{"compound": "triclinic Zr10CrW", "space_group": "P-1", "system": "+0.8% biaxial strain in the (001) plane", "method": "HSE06", "computed E_g [eV]": 0.00}
{"compound": "trigonal W2V2STe7", "space_group": "P3m1", "method": "r2SCAN", "net magnetization [μB/atom]": 0.16}
{"compound": "tetragonal BaSrCa4P2Bi2", "space_group": "I4mm", "method": "PBEsol", "electron band mass [m_e]": 0.15}
{"compound": "orthorhombic Ni6Al5Ge", "space_group": "Cmmm", "method": "PBEsol", "bulk modulus B_0 [GPa]": 174}
{"compound": "tetragonal CH4N2Se", "space_group": "P4/nmm", "method": "SevenNet-0+D3(BJ) (machine-learned potential)", "remark": "doubtful: it relaxed to a cell whose proportions differ from the given one's by over 8%", "G_H [GPa]": 9.87, "polycrystalline Young's modulus (Hill) [GPa]": 25.91, "stiffness matrix element C11 [GPa]": 34.60, "stiffness matrix element C12 [GPa]": 7.99, "stiffness matrix element C13 [GPa]": 20.81, "stiffness matrix element C33 [GPa]": 53.35}
{"compound": "ZnSnAsP", "space_group": "I212121", "system": "+2.4% uniaxial strain along [100]", "method": "OFR2", "electron band mass [m_e]": 0.04}
{"compound": "tetragonal Hf3Mn2Ag", "space_group": "P4/mmm", "method": "SevenNet-l3i5 (machine-learned potential)", "G_H [GPa]": 15.11, "polycrystalline Young's modulus (Hill) [GPa]": 43.84, "stiffness matrix element C11 [GPa]": 224.7, "stiffness matrix element C12 [GPa]": 125.9, "stiffness matrix element C13 [GPa]": 118.3, "stiffness matrix element C33 [GPa]": 181.1}
{"compound": "monoclinic Cu2HgSnSSe3", "space_group": "Cm", "system": "-0.5% uniaxial strain along [001]", "method": "PBEsol", "average volume per atom [A^3/atom]": 23.3}
{"compound": "Mn2As2O7", "space_group": "C2/m", "system": "spins ferromagnetic", "method": "rSCAN", "remark": "doubtful: it includes the strain energy of another functional's geometry", "formation energy per atom [eV per atom]": -1.69}
{"compound": "monoclinic Fe3Sn4", "space_group": "C2/m", "method": "r2SCAN", "average volume per atom [A^3/atom]": 19.0}
{"compound": "monoclinic TiPtSe4", "space_group": "P2/m", "system": "at 1.5 GPa", "method": "rev-vdW-DF2", "average volume per atom [A^3/atom]": 20.8}
{"compound": "CaTiS3", "space_group": "Pm-3m", "method": "WC", "lowest zone-center optical phonon frequency (negative if imaginary) [cm⁻¹]": -105.2}
{"compound": "orthorhombic In5P3Sb2", "space_group": "Imm2", "system": "+3% biaxial strain in the (001) plane", "method": "r2SCAN", "longest In bond length in the first coordination shell [Å]": 2.867, "out-of-plane strain ε_⊥ for the (001) orientation [%]": -3.365}
{"compound": "trigonal W2CrS4Se2", "space_group": "P3m1", "method": "r2SCAN+rVV10", "average volume per atom [A^3/atom]": 18.9}
{"compound": "Na2H4GaO4Cl", "space_group": "P4/nmm", "method": "PBEsol", "formation energy per atom [eV per atom]": -1.51}
{"compound": "tetragonal perovskite potassium niobium oxide", "system": "-1% biaxial strain in the (110) plane", "method": "HSE06", "average volume per atom [A^3/atom]": 12.8, "experimental value": "unstrained KNbO3 (P4mm): volume 12.98 Å³/atom (diffraction)"}
{"compound": "Ba3As2S8", "space_group": "P-3m1", "system": "-1.5% biaxial strain in the (0001) plane", "method": "PET-MAD-S 1.6+D3(BJ) (machine-learned potential)", "strain energy per atom [meV atom⁻¹]": 3.056, "average of the two in-plane principal stresses (tension taken as positive) [GPa]": -1.306}
{"compound": "rhombohedral PtP", "space_group": "R-3m", "method": "LDA", "remark": "doubtful: it includes the strain energy of another functional's geometry", "formation energy per atom [eV per atom]": -0.28}
{"compound": "Pb5S2Se2Te", "space_group": "C2/m", "system": "-1.5% uniaxial strain along [010]", "method": "HSE06", "cell length a [Å]": 13.75, "cell length b [Å]": 6.111, "c [Å]": 9.728, "ρ [g cm⁻³]": 7.943, "mean NN distance [Å]": 2.973, "d_min(S–first shell) [Å]": 2.910}
{"compound": "trigonal Zr3NbMg2C2", "space_group": "P3m1", "method": "HSE06", "bulk modulus B_0 [GPa]": 103}
{"compound": "rhombohedral Cd5Hg3Se6Te2", "space_group": "R3m", "method": "Stillinger-Weber (force field)", "stiffness matrix element C44 [GPa]": 20.73, "isotropic Poisson ratio (VRH)": 0.301, "longitudinal wave velocity of the polycrystalline aggregate [km s⁻¹]": 3.432, "shear sound speed (polycrystalline) [km s⁻¹]": 1.831, "Debye temperature from elastic constants [K]": 197.5}
{"compound": "orthorhombic VMoCu14", "space_group": "Imm2", "method": "SOGGA", "net magnetization [μB/atom]": 0.13}
{"compound": "Cs4Mg2Cd2Sb3As", "space_group": "Fmm2", "method": "r2SCAN", "orientationally averaged effective hole mass (harmonic average) [m_e]": 0.447}
{"compound": "orthorhombic carbon disulphide", "space_group": "Cmce", "system": "at 0.5 GPa", "method": "LDA", "remark": "doubtful: it relaxed to a cell whose proportions differ from the given one's by over 8%", "electron band mass [m_e]": 0.55}
{"compound": "Bi4Sb2Te9", "space_group": "Cm", "method": "HSE06+D3(BJ)", "computed E_g [eV]": 0.70}
{"compound": "tetragonal K2TiFCl4", "space_group": "P4/mmm", "method": "r2SCAN", "formation energy per atom [eV per atom]": -2.41}
{"compound": "tetragonal TiTa2Ge2", "space_group": "P4/mbm", "system": "+4.5% shear strain between [001] and [100]", "method": "rMS-RPBEl", "computed E_g [eV]": 0.00}
{"compound": "monoclinic CaTeF6", "space_group": "C2/m", "method": "r2SCAN", "formation energy per atom [eV per atom]": -2.91}
{"compound": "hexagonal Zr3Ru3Si2Ge", "space_group": "P-62m", "system": "P-62m order with 42% unlike pairs", "method": "r2SCAN", "average DOS within approximately ±0.4 eV of the Fermi level [states/eV per atom]": 0.455, "E_rel (reference: P-62m ordering, 50% unlike pairs) [meV atom⁻¹]": -52.81}
{"compound": "orthorhombic Sr2Os4GeP3", "space_group": "Amm2", "system": "at 9 GPa", "method": "CHGNet 0.3.0 (machine-learned potential)", "average volume per atom [A^3/atom]": 16.7}
{"compound": "orthorhombic LaTaN2O", "space_group": "Fmmm", "system": "+1% biaxial strain in the (100) plane", "method": "HSE06", "computed E_g [eV]": 1.62, "experimental value": "unstrained LaTaN2O (perovskite): optical gap 2.0 eV (powder, 298 K, diffuse reflectance onset)"}
{"compound": "tetragonal Zr8Nb", "space_group": "I4/mmm", "method": "MACE-MPA-0 (machine-learned potential)", "formation energy per atom [eV per atom]": 0.08}